crystal  symmetry  system  method  theoretical band gap [eV]  lab value
GaCdY  Cmcm, no. 63  -  PBEsol  0.00  -
TlCdF2Br  P4mm  sheet, 1 layer  HSE12s  1.42  -
InAlN₂  P3m1, no. 156  -  r2SCANh  2.05  Al0.5In0.5N (alloy, wurtzite, P63mc): optical gap 2.56 eV (film, sputtered on sapphire, degenerate n-type 10^20-10^21 cm-3, Burstein-Moss shifted)
Ga₃In₂P₅ (100)  I-4m2, no. 119  4.0 Å thin film  HSEsol+SOC  2.22  Ga0.6In0.4P (alloy, F-43m): optical gap 1.85 eV (approximate, 3.5-4 nm film made by ion implantation on GaP(111), optical absorption)
GaTiO₃  R3c, no. 161  -  PBEsol  0.00  -
NiPd₅GeSi₂  Amm2, no. 38  -  r2SCAN  0.00  -
platinum(IV) selenide  R-3m, no. 166  2D form, 2 ML  HSE12s  1.36  PtSe2 (1T bilayer, P-3m1): band gap 0.62 eV (few layers, film, 2 layers, scanning tunneling spectroscopy)
MgHg2S3  Imm2  -  LDA  0.41  -
SnAg₅Mg₄ (110)  P4/mmm, no. 123  7.2 Å thin film  r2SCAN  0.00  -
Nb₃AsP₂ (100)  Fdd2, no. 43  7.1 Å thin film  r2SCAN  0.00  -
Ni₂Ir (001)  I4/mmm, no. 139  10.3 Å thin film  PBEsol  0.00  -
MnK₂I₂Cl₄  I4/mmm, no. 139  -  N12  0.51  -
Ga₃AlAu₄Zr₄  P-43m, no. 215  -  LDA  0.56  -
GaPd₂Ba (11-20)  R-3m, no. 166  13.1 Å thin film  PBEsol  0.00  -
Bi₂SrLi₄  R-3m, no. 166  -  HSE12+SOC  0.52  -
Cu₃AuPd₂  P4/mmm, no. 123  -  r2SCAN  0.00  -
Al₃Fe₄  I4/mmm, no. 139  -  HSE06  0.00  -
SnNi₂Te₂  P6₃/mmc, no. 194  -  PBEsol+DMFT  0.00  -
Mo₃S₅Te  Cm, no. 8  2D form, 2 ML  HSE06+D3  1.37  -
SnIrCa  P4/nmm, no. 129  -  LDA  0.00  -
Sn₂Te₅ (010)  C2/m, no. 12  6.4 Å thin film  BEEF-vdW  0.00  -
GaSc  Cmcm, no. 63  -  HISS  0.00  -
TaAgSrS₄  P2₁/m, no. 11  -  HISS+SOC  3.32  -
CaFeGe2O6  C2/c  (001) surface, 5.2 Å film  HSE06  3.03  -
PdPtTe₃Se  P3m1, no. 156  2D form, 1L  LDA  0.00  -
Pb₂MgSSe₂ (11-20)  P3m1, no. 156  8.2 Å thin film  PBEsol  1.47  -
Al₄GaIn₃Sb₇As  Pm, no. 6  -  evGW0@r2SCAN  0.82  -
Tl2HgBr4  C2/m  (001) surface, 7.4 Å film  HSE06  3.49  -
NiMn₅ (10-10)  P-62m, no. 189  3.7 Å thin film  PBEsol  0.00  -
InBSb2  P3m1  -  LDA  0.00  -
Ni₃Sb (100)  I4/mmm, no. 139  5.5 Å thin film  HSE06  0.00  -
Sc₂YN₃  P4/nmm, no. 129  -  r2SCAN  0.40  -